[AM05] In4Al2AsPSb4 (space group C2, monoclinic) (remark: doubtful: it includes the strain energy of another functional's geometry): ΔH_mix relative to In2AlPSb2 (Imm2) and In2AlAsSb2 (Imm2) = -0.602 meV per atom
[MACE-MPA-0 (machine-learned potential)] YAuOSe (space group P4/nmm, tetragonal): average volume per atom = 19 Å³ per atom
[LDA] boron monoselenide (space group R-3m, rhombohedral), biaxially strained by +1.6% in the (0001) plane: average volume per atom = 16 Å³ per atom
[r2SCAN] AlB3SbAs3 (space group Pm, monoclinic): minimum optical phonon frequency ω_min at the Γ point (imaginary modes negative) = 86.47 cm-1
[PBEsol] K2TeBr4I2 (space group I4/m, tetragonal): average volume per atom = 36 Å³ per atom
[LDA] SrPd2P2 (space group I4/mmm, tetragonal): calculated electronic band gap = 0.0 eV; vs experimental value: band gap 0 eV (a metal, no gap)
[HSE06+BSE] LuFCl2 (space group C2/c, monoclinic), under an applied pressure of 16 GPa: refractive index n at 589 nm with electron-hole interaction = 2.075
[PBEsol+DMFT] Cs2VMnF6 (space group Fm-3m, cubic), cell parameters taken from Rb2VMnF6: largest paramagnetic-state d-shell local moment at long times = 4.920 μ_B, largest instantaneous d-shell magnetic moment = 4.928 μ_B
[MS2] CdBe4S4Se (space group I-4m2, tetragonal): hole effective mass (harmonic mean over directions) = 0.564 m0
[BEEF-vdW] YSc5N6 (space group P-3m1, trigonal): ΔE_f = -1.8 eV per atom
[r2SCAN] NbZn2Ga (space group P4/mmm, tetragonal), -1.5% [100] uniaxial strain: minimum optical phonon frequency ω_min at the Γ point (imaginary modes negative) = 148.2 cm-1
[rVV10] SnB2O3H2 (space group P31m, trigonal): average volume per atom = 10 Å³ per atom
[r2SCAN] Ti3NbSi8 (space group Cm, monoclinic): average volume per atom = 14 Å³ per atom
[HSE06] SnVTe4 (space group P-6m2, hexagonal) (remark: doubtful: it includes the strain energy of another functional's geometry): ΔE_f = -0.1 eV per atom
[PET-MAD-S 1.6 (machine-learned potential)] Hf3Cu2Ag (space group Cmm2, orthorhombic): average volume per atom = 18 Å³ per atom
[LDA] Ti2ZrVGe2 (space group P-4m2): DOS within ~0.2 eV of E_F = 0.854 states/eV per atom
[r2SCAN+rVV10] ScBiO4 (space group C2/c, monoclinic): hole effective mass (harmonic mean over directions) = 3.000 m0
[r2SCAN+SOC] WTi5C3N3 (space group P4mm, tetragonal), cell parameters taken from HfTi5C3N3: DOS within ~0.4 eV of E_F = 0.331 states/eV per atom
[HISS] Fr4Na4Te3Se (space group I4mm), +1% uniaxial strain along [110] (remark: without LO-TO splitting): highest optical phonon frequency at Γ = 185 cm-1
[HSE06] MoPAs (space group Cmc2_1, orthorhombic), biaxially strained by -1.5% in the (001) plane: average volume per atom = 15 Å³ per atom
[LDA] Cd4Zn4S7Se (space group P3m1, trigonal), cell parameters taken from Mg4Zn4S7Se: calculated minimum direct band gap = 0.687 eV
[mBEEF] Mg2GaBiO6 (space group R3), -4.5% biaxial strain in the (10-10) plane: energy relative to the unstrained structure = 42.87 meV per atom, average in-plane stress (σ_xx + σ_yy)/2 (tensile > 0) = -14.35 GPa
[r2SCAN] LaReSi2 (space group Cmcm, orthorhombic): ΔE_f = -0.6 eV per atom
[r2SCAN+D3(BJ)] Ga2InSbTe6 (space group Cm, monoclinic): ΔE_f = -0.2 eV per atom
[r2SCAN] SnGe4Se4Te (space group R3m, rhombohedral), biaxially strained by -0.75% in the (0001) plane: average volume per atom = 25 Å³ per atom
[PET-MAD-S 1.6 (machine-learned potential)] tin disulfide (space group Pnnm, orthorhombic): average volume per atom = 27 Å³ per atom
[WC] SrZnO2 (space group R-3m), at 12 GPa: calculated minimum direct band gap = 3.249 eV; vs experimental value: SrZnO2 (Pnma): band gap 3.95 eV (nanostructure, optical absorption edge)
[HSE06] Ba2CaNbO6 (space group C2/m, monoclinic): average volume per atom = 15 Å³ per atom
[r2SCAN] ZnO (space group F-43m): average volume per atom = 12 Å³ per atom; vs experimental value: ZnO (P63mc): volume 11.90 Å³/atom (298 K, diffraction)
[PBEsol] BaMgTe2 (space group Pnma, orthorhombic): ΔE_f = -1.3 eV per atom
[HSE06] NaLa2TaS5O (space group P1, triclinic): calculated electronic band gap = 1.8 eV
[PET-OMat-S+D3(BJ) (machine-learned potential)] post-perovskite calcium stannate, +2% [100] uniaxial strain: energy relative to the unstrained structure = 4.642 meV per atom, σ (uniaxial, tension positive) = 5.959 GPa